Calculated properties

Task: estimate the hybrid DFT (HSE06) result for CsNO2 (P3121).
Answer: calculated direct band gap 4.54 eV and calculated band gap with SOC 4.52 eV

Task: estimate the DFT (r2SCAN) result for the (100) surface of stishovite (silicon dioxide).
Answer: ionization energy 8.92 eV
Experiment gives SiO2 (amorphous) an ionisation energy of 9.4 eV.

Q: What does r2SCAN+U+rVV10 give for O12P3SbTi (R-3, no. 148)?
A: The bulk modulus K is 64 GPa.

Task: estimate the DFT (r2SCAN) result for silver metaantimonate (AgSbO3) (Fd-3m, no. 227).
Answer: volume per atom 13.6 Å3/atom
When it is measured, the volume is 13.44 Å³/atom (298 K, diffraction).

Q: What does DFT (r2SCAN) give for Al4BaCuSi2 (R-3m, no. 166)?
A: The surface energy of the most stable facet and termination is 0.90 J/m^2 and the work function Φ for the most stable facet and termination is 1.71 eV.

Q: What does DFT (r2SCAN) give for RuB2 (P63/mmc)?
A: The volume per atom is 8.9 Å3/atom.
As measured, RuB2 (Pmmn) has a volume of 8.97 Å³/atom (diffraction).

Q: What does DFT (r2SCAN) give for the (100) surface of Y5Rh4 (Pnma) (remark: perhaps lowered by a distortion)?
A: The γ_surf is 1.21 J/m^2.

Q: What does DFT (r2SCAN) give for Ni2Pt3Si3 (Pbam)?
A: The enthalpy of formation is -0.44 eV/atom.

Task: estimate the DFT (r2SCAN) result for La3Pd2 (C2/m, no. 12).
Answer: enthalpy of formation -0.67 eV/atom

Q: What does DFT (r2SCAN) give for Hf3P2SeSi3Zr3 (Cmcm, no. 63)?
A: The enthalpy of formation is -1.15 eV/atom.

Q: What does DFT (r2SCAN) give for CuGe2N3 (Cmc21, no. 36)?
A: The crystallographic density Dx is 5.70 g/cm³, the formation energy ΔEcp relative to the most competing phases is 104 meV atom⁻¹ and the E_coh is 4.36 eV/atom.

Task: estimate the r2SCAN+rVV10 result for BeHgTe2 (Pna21, no. 33).
Answer: crystallographic density Dx 6.97 g/cm³, formation energy ΔEcp relative to the most competing phases 14 meV atom⁻¹ and E_coh 2.71 eV/atom

Task: estimate the DFT (r2SCAN) result for ScTaC2 (Fd-3m).
Answer: bulk modulus K 245 GPa

Task: estimate the r2SCAN+rVV10 result for Mo13NiS26 (0001) (R3, no. 146) (non-spin-polarized).
Answer: γ_surf 0.28 J/m^2

Task: estimate the r2SCAN+rVV10 result for SSeZr (0001) (P-31m, no. 162).
Answer: γ_surf 0.15 J/m^2

Q: What does r2SCAN+rVV10 give for pyrite-type N2Si?
A: The volume per atom is 7.3 Å3/atom.

Task: estimate the DFT (r2SCAN) result for N10Si2Ta2Ti5 (R-3m, no. 166).
Answer: calculated band gap 0.00 eV

Q: What does r2SCAN+rVV10 give for Li4Ag5CuCd4In10S24 (P1)?
A: The G is 16 GPa and the Young's modulus E is 44 GPa.

Q: What does r2SCAN+rVV10 give for HgO16Se3U2 (P-1, no. 2)?
A: The bulk modulus K is 29 GPa.

Task: estimate the DFT (r2SCAN) result for As4C6HfMgNb7 (Pm, no. 6).
Answer: crystallographic density Dx 7.29 g/cm³, formation energy ΔEcp relative to the most competing phases 115 meV atom⁻¹, E_coh 6.43 eV/atom and electronic DOS g(EF) 0.46 per eV per atom

Q: What does DFT (r2SCAN) give for AgCsSSe2Zr (Cmcm, no. 63)?
A: The volume per atom is 27.4 Å3/atom.

Task: estimate the DFT (r2SCAN) result for N8Na8SrW2Zn (001) (C2, no. 5).
Answer: ionization energy 1.83 eV

Task: estimate the DFT (r2SCAN) result for Sc2Si (Pnma, no. 62).
Answer: maximum on-site magnetic moment 0.49 Bohr magnetons, saturation magnetization 0.35 T, abs(P(EF)) 13 % and energy by which FM order is favored over the best competing order 27 meV per magnetic atom

Task: estimate the DFT (r2SCAN) result for Hf2Rh7Sb7Ta4 (103) (P1, no. 1) (remark: may be polar).
Answer: γ_surf 1.79 J/m^2